Calculated properties

## ZnCoO(PO4) in C2/c, #15
r²SCAN+U results
formation enthalpy: -1.90 eV atom⁻¹

## CuSe2Cl in P2_1/c, #14
HSE06 results
calculated direct gap Eg^dir: 1.65 eV
experimental value: band gap = 1.45 eV

## bismuth thorium oxide (BiTh2O5) in C2/m, #12
GGA-PBE results
D_calc: 9.62 g/cm3
decomposition energy (negative if stable): 120 meV per atom
cohesive energy of the solid: 6.88 eV atom⁻¹
total DOS at the Fermi energy: 0.15 per eV per atom

## lanthanum magnesium beryllium oxide (La2MgBeO5) in Imma, #74
r²SCAN results
formation enthalpy: -3.32 eV atom⁻¹

## Li2FeSiO4 in P21/c
r²SCAN+U results
net spin moment: 0.00 μB per atom

## V-Ir-Be compound VIrBe2 in F-43m, #216
r²SCAN results
net spin moment: 0.00 μB per atom

## cobalt iron chromium oxide (CoFe2CrO6) in R3, #146
r²SCAN+U results
net spin moment: 0.70 μB per atom

## Mg2O(OH)2 in P-3m1, #164
r²SCAN+D3 results
D_calc: 2.81 g/cm3
decomposition energy (negative if stable): 27 meV per atom

## Sr-Hg-Pb compound Sr2HgPb in Fm-3m, #225
r²SCAN+rVV10 results
formation enthalpy: -0.73 eV atom⁻¹

## K3LiSiO4 in C2, #5
GGA-PBE results
average volume per atom: 16.7 Å³ per atom
experimental value: K3LiSiO4 (P21/c): volume = 15.41 Å³/atom (diffraction)

## sodium vanadium oxide (Na2VO2) in C2/m, #12
r²SCAN results
formation enthalpy: -1.84 eV atom⁻¹

## WHBr2 in Cmcm
r²SCAN+U+rVV10 results
D_calc: 6.09 g/cm3

## lithium iron palladium nitride (LiFe6PdN2) in Immm, #71
r²SCAN results
calculated bandgap: 0.00 eV

## RbBiO3 in R-3
GGA-PBE results
net spin moment: 0.00 μB per atom

## niobium vanadium oxide (NbVO2) in R-3m, #166
GGA-PBE results
modulus of elasticity in shear: 143 GPa
modulus of elasticity in tension: 358 GPa

## NiMoO4 in Cmcm
r²SCAN+U results
average volume per atom: 12.7 Å³ per atom

## rubidium gold sulfide (RbAuS) in Pnma, #62
r²SCAN+rVV10 results
D_calc: 5.33 g/cm3
cohesive energy of the solid: 3.39 eV atom⁻¹

## cesium manganese telluride (Cs2Mn3Te4) in Ibam, #72, compare: mixture
GGA-PBEsol results
V_PBEsol: 32.26 Å³ per atom
E_form at the PBEsol level: -0.484 eV atom⁻¹
highest PBEsol on-site magnetic moment: 3.91 μ_B
experimental value: volume = 35.18 Å³/atom (108 K, diffraction)

## CsUNbO6 in P21/c
r²SCAN+rVV10 results
formation enthalpy: -3.04 eV atom⁻¹

## cesium manganese chloride (Cs2MnCl6) in Fm-3m, #225
r²SCAN+U+rVV10 results
net spin moment: 0.00 μB per atom

## calcium yttrium hafnium oxide (CaY2HfO6) in R3, #146
r²SCAN results
D_calc: 5.90 g/cm3
decomposition energy (negative if stable): 52 meV per atom
cohesive energy of the solid: 7.08 eV atom⁻¹

## MgCO3 in R32, #155
optB86b-vdW results
calculated direct gap Eg^dir: 5.23 eV

## protactinium arsenide (Pa3As4) in I-43d, #220, no spin
r²SCAN results
D_calc: 10.50 g/cm3
cohesive energy of the solid: 5.54 eV atom⁻¹
total DOS at the Fermi energy: 1.638 per eV per atom

## iron hydride (Fe2H) in Pnnm, #58
GGA-PBE results
maximum local magnetic moment: 1.61 μ_B
magnetic polarization J: 0.00 T
Fermi-level spin polarization magnitude: 0.0 %
energy gain of the FM state over the most stable alternative spin configuration: -2 meV per magnetic atom